Simulation summary

HSE06 run on PbCdSn2Te4 (010) [C2/m, no. 12], 6.6 Å thick layer finished: theoretical VBM–CBM gap = 0.33 eV
HSE06 run on Ir2Rh, (001) film, about 11 Å thick, with Au for the outermost Rh finished: theoretical VBM–CBM gap = 0.00 eV
PBEsol run on Sc2SiTe [R-3m, no. 166] finished: theoretical VBM–CBM gap = 0.00 eV
EV93 run on La3Al4GaSnO14 [C2, no. 5] finished: theoretical VBM–CBM gap = 4.61 eV
PBEsol run on B3NPAs (010) [Cm, no. 8], 4.4 Å thick layer finished: theoretical VBM–CBM gap = 0.31 eV
HISS+SOC run on Ta2Ru (110) [P4/mmm, no. 123], 9.0 Å thick layer finished: theoretical VBM–CBM gap = 0.00 eV
HISS run on Sc2ZnN (001) [Cmcm, no. 63], 6.6 Å thick layer finished: theoretical VBM–CBM gap = 0.00 eV
HSE06 run on Zr5In3 (110) [Fmmm, no. 69], 5.1 Å thick layer finished: theoretical VBM–CBM gap = 0.00 eV
optPBE-vdW run on Ba2Cu4Zn5 (100) [C2/m, no. 12], 15.3 Å thick layer finished: theoretical VBM–CBM gap = 0.00 eV
HSE06 run on Sc4Zn [I4/mmm], (101) surface, 6.4 Å film finished: theoretical VBM–CBM gap = 0.00 eV
HSE12s run on CaCu2GeSe4 (100) [I-42m, no. 121], 15.2 Å thick layer finished: theoretical VBM–CBM gap = 1.95 eV
PBEsol run on Ti5MoZn4 (110) [P4/mmm, no. 123], 4.5 Å thick layer finished: theoretical VBM–CBM gap = 0.00 eV
HISS run on tysonite-type BiF3 (0001), 7.2 Å thick layer finished: theoretical VBM–CBM gap = 6.84 eV
HSE03 run on HfSn2S2Te2Se2 [Cm, no. 8] finished: theoretical VBM–CBM gap = 0.00 eV
HSE06 run on Co4AsP3S4 [Cm, no. 8] finished: theoretical VBM–CBM gap = 1.03 eV
HSE06 run on Zr2SbP (11-20) [P6_3/mmc, no. 194], 9.5 Å thick layer finished: theoretical VBM–CBM gap = 0.00 eV
sX-LDA run on Ba2InO3F [P4/nmm], (100) surface, 4.2 Å film finished: theoretical VBM–CBM gap = 2.88 eV [measured: bulk Ba2InO3F (P4/nmm): band gap 4.28 eV (powder, diffuse reflectance)]
r2SCAN run on NbSn2 (001) [I4/mmm, no. 139], 13.9 Å thick layer finished: theoretical VBM–CBM gap = 0.00 eV [measured: bulk NbSn2 (Fddd): band gap 0 eV (a metal, no gap)]
HSE06 run on W3GeSi5 [I4mm], (110) surface, 9.1 Å film finished: theoretical VBM–CBM gap = 0.00 eV
PBEsol run on PtPdCu2, (110) film, about 8 Å thick, with Mg for the outermost Cu finished: theoretical VBM–CBM gap = 0.00 eV
PBEsol run on Mo4Rh5Zn (110) [P4/mmm, no. 123], 5.8 Å thick layer finished: theoretical VBM–CBM gap = 0.00 eV
HSE12s run on W3RuIr2 (101) [P4/mmm, no. 123], 10.7 Å thick layer finished: theoretical VBM–CBM gap = 0.00 eV
SCAN+rVV10 run on CrRh2 [P63/mmc], (0001) surface, 12.7 Å film finished: theoretical VBM–CBM gap = 0.00 eV
PBEsol+DMFT run on ScCo2Mg [Cmcm, no. 63] finished: theoretical VBM–CBM gap = 0.00 eV
HISS run on Ni8InSn2 [Immm], (001) surface, 16.4 Å film finished: theoretical VBM–CBM gap = 0.00 eV
HSE06 run on Ga2SiS [I-42d, no. 122] finished: theoretical VBM–CBM gap = 2.08 eV
HSE03 run on RaTe, (110) film, about 13 Å thick finished: theoretical VBM–CBM gap = 1.85 eV
PBEsol+DMFT run on La3Co2Ga3 [C2/m, no. 12] finished: theoretical VBM–CBM gap = 0.00 eV
LDA run on Mg3BN3 (110) [P4/mmm, no. 123], 10.9 Å thick layer finished: theoretical VBM–CBM gap = 0.49 eV
HSE06 run on Pt3Zn2 [P4/mmm], (110) surface, 4.0 Å film finished: theoretical VBM–CBM gap = 0.00 eV
HSE06 run on Ca4FeO5 (100) [I4/m, no. 87], 3.7 Å thick layer finished: theoretical VBM–CBM gap = 2.72 eV
r2SCAN run on Ta3AsP2 [P-6m2], (11-20) surface, 9.9 Å film finished: theoretical VBM–CBM gap = 0.00 eV